Formula  Symmetry  System  Method  Remark  Result  expt.
rhombohedral BTO  #160  +1.6% equibiaxial strain in (10-10)  CHGNet 0.3.0+D3(BJ) (machine-learned potential)  -  lowest optical phonon at the zone centre (negative if imaginary) 139.4 cm⁻¹  -
GeSSe  #12  -  DFT-LDA  -  lowest optical phonon at the zone centre (negative if imaginary) 83.95 cm⁻¹  -
In2GaAlO6  #187  -  GGA-PBEsol  -  lowest optical phonon at the zone centre (negative if imaginary) 87.40 cm⁻¹; mean electronic relative permittivity 4.231; long-wavelength refractive index (mean over directions) 2.057; birefringence (extraordinary less ordinary index) -0.022  -
Mo6Cr7  #166  -  GGA-PBE  -  lowest optical phonon at the zone centre (negative if imaginary) 90.64 cm⁻¹  -
sodium metaphosphate  #167  -  GGA-PBEsol  doubtful  lowest optical phonon at the zone centre (negative if imaginary) 130.7 cm⁻¹  -
cubic perovskite barium stannate  -  initial space group P4mm  GGA-PBEsol  -  lowest optical phonon at the zone centre (negative if imaginary) 126.3 cm⁻¹  -
boron nitride  -  atomically thin sheet, uniaxial ε = +2.4% along the shortest lattice translation  GGA-PBE  -  lowest optical phonon at the zone centre (negative if imaginary) 806.6 cm⁻¹  -
GeSe  -  sheet  PET-OMat-S (machine-learned potential)  -  lowest optical phonon at the zone centre (negative if imaginary) 69.10 cm⁻¹  -
K5AgTe3  #189  at the lattice parameters of K5AgSe3  GGA-PBEsol  -  lowest optical phonon at the zone centre (negative if imaginary) -66.47 cm⁻¹; mean electronic relative permittivity 4.744; long-wavelength refractive index (mean over directions) 2.178  -
MoFeCo2P2  #189  -  SevenNet-0 (machine-learned potential)  -  lowest optical phonon at the zone centre (negative if imaginary) 37.69 cm⁻¹  -
InGaN2  P3m1  at 6 GPa  PET-MAD-S 1.6 (machine-learned potential)  -  lowest optical phonon at the zone centre (negative if imaginary) 108.5 cm⁻¹  -
B1 sodium bromide  -  under biaxial strain of +2.4% in the (001) plane, other dimensions fixed  PBE+D3(BJ)  -  lowest optical phonon at the zone centre (negative if imaginary) 119.3 cm⁻¹; mean electronic relative permittivity 2.853; long-wavelength refractive index (mean over directions) 1.689; birefringence (extraordinary less ordinary index) -0.003  unstrained NaBr (NaCl structure, Fm-3m): electronic permittivity 2.62 (square of refractive index); unstrained NaBr (rock-salt, Fm-3m): refractive index 1.6555 (at 486 nm)
RbN2  #139  at the lattice parameters of CsN2  PET-OMAD-S (machine-learned potential)  -  lowest optical phonon at the zone centre (negative if imaginary) 100.6 cm⁻¹  -
In3P2Sb  #156  -  PET-OMat-S (machine-learned potential)  -  lowest optical phonon at the zone centre (negative if imaginary) 37.97 cm⁻¹  -
WMoSSe3  #8  -  PBE+D3(BJ)  -  lowest optical phonon at the zone centre (negative if imaginary) 107.3 cm⁻¹; mean electronic relative permittivity 13.58; long-wavelength refractive index (mean over directions) 3.685  -
PTO  #38  under biaxial strain of +1.5% in the (001) plane, other dimensions fixed  GGA-PBE  -  lowest optical phonon at the zone centre (negative if imaginary) 41.11 cm⁻¹  -
NaVS3  #161  -  SevenNet-0+D3(BJ) (machine-learned potential)  -  lowest optical phonon at the zone centre (negative if imaginary) 75.25 cm⁻¹  -
Co3PtSi4  #146  -  MACE-MPA-0 (machine-learned potential)  -  lowest optical phonon at the zone centre (negative if imaginary) 102.5 cm⁻¹  -
α-germanium telluride  #160  +1.5% equibiaxial strain in (0001)  PET-OMat-S (machine-learned potential)  -  lowest optical phonon at the zone centre (negative if imaginary) 85.65 cm⁻¹  -
Ge2SSe  -  atomically thin sheet  GGA-PBE  doubtful: it relaxed to a cell whose proportions differ from the given one's by over 8%  lowest optical phonon at the zone centre (negative if imaginary) 72.93 cm⁻¹  -
HfMoSi2  #25  -  SevenNet-l3i5 (machine-learned potential)  doubtful: it relaxed to a cell whose proportions differ from the given one's by over 8%  lowest optical phonon at the zone centre (negative if imaginary) 102.5 cm⁻¹  -
CdZnSe2  #160  +2% equibiaxial strain in (0001)  GGA-PBEsol  -  lowest optical phonon at the zone centre (negative if imaginary) 41.90 cm⁻¹  -
2H-cuprous aluminate  -  +1.2% equibiaxial strain in (0001)  PBEsol+D3(BJ)  -  lowest optical phonon at the zone centre (negative if imaginary) 71.34 cm⁻¹; mean electronic relative permittivity 5.710  unstrained CuAlO2 (R-3m): electronic permittivity 5.1 (single crystal, in the basal plane, fit to refractive-index dispersion from interference fringes)
TiAgCoAl  #99  -  MACE-MPA-0 (machine-learned potential)  -  lowest optical phonon at the zone centre (negative if imaginary) 95.27 cm⁻¹  -